Simulation summary

According to mTASK, AlIn3YN5 in Imm2, No. 44 (on the lattice of ScIn3AlN5) has a theoretical minimum direct energy gap of 1.495 eV.
At the r2SCAN+D3(BJ) level, W2S3Se in Cm (+2.4% biaxial strain in the (100) plane) shows a theoretical minimum direct energy gap of 1.571 eV.
At the HSE12 level, monoclinic Cu2SiS3 (+1.5% biaxial strain in the (001) plane) shows a theoretical minimum direct energy gap of 2.914 eV and a hole conductivity effective mass (directional harmonic mean) of 0.850 m_0. In the lab, unstrained Cu2SiS3 (Cc) shows a band gap of 2.56 eV (powder).
According to HSE06+D3, C2H6Hg2O6Se2 in C2/c (at 6 GPa) has a theoretical minimum direct energy gap of 3.200 eV and a hole conductivity effective mass (directional harmonic mean) of 1.566 m_0.